HgPb$_3$Se$_3$Te (space group No. 160) (under an applied pressure of 6 GPa) was studied in r²SCAN, where its mass per unit volume equals 9.738 g cm⁻³, its nearest-neighbor distance averaged over all atoms equals 2.820 Å, its shortest bond length from Pb to its first coordination sphere equals 3.002 Å, its longest center-to-vertex distance in the Pb coordination polyhedron equals 3.276 Å and its volume strain ε$_V$ equals -21.83 %.
Fe$_2$Pt (space group No. 65) was studied in GGA-PBEsol, where its mass per unit volume equals 13.30 g cm⁻³, its nearest-neighbor distance averaged over all atoms equals 2.599 Å, its a equals 3.671 Å, its cell parameter along the b axis equals 11.26 Å, its c-axis length equals 3.705 Å and its ⟨d⟩ from the Pt site to its 8 NNs equals 2.603 Å.
Within GGA-PBEsol, YIrP$_2$ (space group No. 119) is found to have a mass per unit volume of 8.032 g cm⁻³, a nearest-neighbor distance averaged over all atoms of 2.457 Å, an a of 3.833 Å, a c-axis length of 9.654 Å and a ⟨d⟩ from the Ir site to its 4 NNs of 2.295 Å.
HfNi5Al4 (space group P4/mmm) was studied in r²SCAN, where its mass per unit volume equals 7.694 g cm⁻³, its nearest-neighbor distance averaged over all atoms equals 2.502 Å, its a equals 2.907 Å, its c-axis length equals 14.80 Å and its ⟨d⟩ from the Hf site to its 14 NNs equals 2.855 Å.
Within r²SCAN, Mg$_2$Zn$_5$Se$_2$Te$_5$ (space group No. 160) is found to have a mass per unit volume of 4.947 g cm⁻³, a nearest-neighbor distance averaged over all atoms of 2.601 Å, an a of 4.296 Å, a c-axis length of 73.80 Å and a ⟨d⟩ from the Zn site to its 4 NNs of 2.621 Å.
Within r²SCAN, Sc$_3$Pd$_2$Ru (space group No. 123) is found to have a mass per unit volume of 7.185 g cm⁻³, a nearest-neighbor distance averaged over all atoms of 2.791 Å, an a of 3.260 Å, a c-axis length of 9.762 Å and a ⟨d⟩ from the Ru site to its 8 NNs of 2.766 Å.
Within r²SCAN, In$_4$GaN$_5$ (space group No. 82) is found to have a mass per unit volume of 6.787 g cm⁻³, a nearest-neighbor distance averaged over all atoms of 2.057 Å, an a of 7.733 Å, a c-axis length of 4.902 Å and a ⟨d⟩ from the N site to its 4 NNs of 2.122 Å.
Within GGA-PBEsol, Au3SF2 (space group Immm) is found to have a mass per unit volume of 10.89 g cm⁻³, a nearest-neighbor distance averaged over all atoms of 2.248 Å and an average nearest-neighbor distance around Au (CN = 2) of 2.248 Å.
C49 TiSi$_2$ (space group No. 63) was studied in r²SCAN, where its mass per unit volume equals 4.066 g cm⁻³, its nearest-neighbor distance averaged over all atoms equals 2.489 Å, its a equals 3.528 Å, its cell parameter along the b axis equals 13.51 Å, its c-axis length equals 3.565 Å and its ⟨d⟩ from the Ti site to its 10 NNs equals 2.658 Å. In the lab, it shows a density of 3.9 g/cm³ (C49). In the lab, TiSi2 (Cmcm) shows a = 3.55, b = 13.49, c = 3.55 Å (film, X-ray diffraction, on the paper's own axes).
Within GGA-PBEsol, TlPbI$_3$ (space group No. 148) is found to have a mass per unit volume of 5.880 g cm⁻³, a nearest-neighbor distance averaged over all atoms of 3.239 Å, an a of 8.213 Å, a c-axis length of 22.98 Å and a ⟨d⟩ from the Pb site to its 6 NNs of 3.209 Å. Experimentally, TlPbI3 (Cmcm) has a density of 6.6 g/cm³ (measured density).
Within r²SCAN, LaTeF (space group No. 129) is found to have a mass per unit volume of 6.684 g cm⁻³, a nearest-neighbor distance averaged over all atoms of 2.843 Å, an a of 4.324 Å, a c-axis length of 7.586 Å and a ⟨d⟩ from the Te site to its 13 NNs of 3.497 Å.
Zr5VN6 (space group P-3m1) was studied in r²SCAN (remark: not the ground state; doubtful), where its mass per unit volume equals 7.115 g cm⁻³, its nearest-neighbor distance averaged over all atoms equals 2.246 Å, its a equals 3.204 Å, its c-axis length equals 15.52 Å and its ⟨d⟩ from the V site to its 6 NNs equals 2.168 Å.
CaCdHf$_2$O$_6$ (space group No. 44) was studied in r²SCAN, where its mass per unit volume equals 7.886 g cm⁻³, its nearest-neighbor distance averaged over all atoms equals 2.109 Å, its a equals 5.752 Å, its cell parameter along the b axis equals 7.946 Å, its c-axis length equals 5.578 Å and its ⟨d⟩ from the Cd site to its 5 NNs equals 2.348 Å.
TlMgAlI2Br4 (space group C2) was studied in r²SCAN, where its mass per unit volume equals 4.465 g cm⁻³, its nearest-neighbor distance averaged over all atoms equals 2.679 Å, its a equals 7.048 Å, its cell parameter along the b axis equals 11.74 Å, its c-axis length equals 7.481 Å and its lattice parameter β (conventional cell) equals 94.68 deg.
Within r²SCAN, Ba$_2$AgCuAl$_6$ (space group No. 166) is found to have a mass per unit volume of 4.274 g cm⁻³, a nearest-neighbor distance averaged over all atoms of 2.764 Å, an a of 6.713 Å, a c-axis length of 18.16 Å and a ⟨d⟩ from the Ag site to its 6 NNs of 2.550 Å.
Within r²SCAN, Rh$_4$Co (space group No. 87) is found to have a mass per unit volume of 11.72 g cm⁻³, a nearest-neighbor distance averaged over all atoms of 2.631 Å, an a of 5.934 Å, a c-axis length of 3.787 Å and a ⟨d⟩ from the Co site to its 12 NNs of 2.655 Å.
Ta4HfNb3C4 (space group P1) was studied in GGA-PBEsol, where its mass per unit volume equals 12.21 g cm⁻³, its nearest-neighbor distance averaged over all atoms equals 2.179 Å, its a equals 5.848 Å, its cell parameter along the b axis equals 5.882 Å, its c-axis length equals 6.224 Å and its average nearest-neighbor distance around Nb (CN = 3) equals 2.195 Å.
Within r²SCAN, Nb3Cr (space group Immm) is found to have a mass per unit volume of 8.366 g cm⁻³, a nearest-neighbor distance averaged over all atoms of 2.690 Å, an a of 3.180 Å, a cell parameter along the b axis of 4.557 Å, a c-axis length of 9.059 Å and a ⟨d⟩ from the Nb site to its 14 NNs of 2.961 Å.
Within r²SCAN, PbSnZn$_2$Te$_4$ (space group No. 82) is found to have a mass per unit volume of 5.551 g cm⁻³, a nearest-neighbor distance averaged over all atoms of 2.777 Å, an a of 6.975 Å, a c-axis length of 11.89 Å and a ⟨d⟩ from the Pb site to its 4 NNs of 3.163 Å.
Within r²SCAN, KIO$_3$ (space group No. 173) is found to have a mass per unit volume of 2.943 g cm⁻³, a nearest-neighbor distance averaged over all atoms of 1.972 Å, an a of 6.409 Å, a c-axis length of 6.790 Å and a ⟨d⟩ from the K site to its 6 NNs of 2.699 Å. In experiments on KIO3 (P1), the density is 3.9 g/cm³ (293 to 298 K).
Sr$_2$Sc$_3$InO$_8$ (space group No. 8) was studied in r²SCAN, where its mass per unit volume equals 5.127 g cm⁻³, its nearest-neighbor distance averaged over all atoms equals 2.154 Å, its a equals 10.50 Å, its cell parameter along the b axis equals 3.203 Å, its c-axis length equals 10.65 Å and its lattice parameter β (conventional cell) equals 90.20 deg.
Within r²SCAN+D3(BJ), BeSe (space group No. 194) is found to have a mass per unit volume of 5.025 g cm⁻³, a nearest-neighbor distance averaged over all atoms of 2.441 Å, an a of 3.490 Å, a c-axis length of 5.511 Å and a d$_{min}$(Be–any atom) of 2.441 Å. When BeSe (sphalerite, F-43m) is measured, the density is 4.315 g/cm³.
Within GGA-PBEsol, NbAs (space group No. 129) is found to have a mass per unit volume of 8.289 g cm⁻³, a nearest-neighbor distance averaged over all atoms of 2.620 Å, an a of 3.408 Å, a c-axis length of 5.790 Å and a ⟨d⟩ from the Nb site to its 6 NNs of 2.712 Å. Experimentally, NbAs (tetragonal, I41md) has a density of 7.93 g/cm³.
Cd$_3$BeSe$_4$ (space group No. 160) was studied in HSE, where its mass per unit volume equals 5.302 g cm⁻³, its nearest-neighbor distance averaged over all atoms equals 2.496 Å, its a equals 4.160 Å, its c-axis length equals 41.50 Å and its ⟨d⟩ from the Be site to its 4 NNs equals 2.407 Å.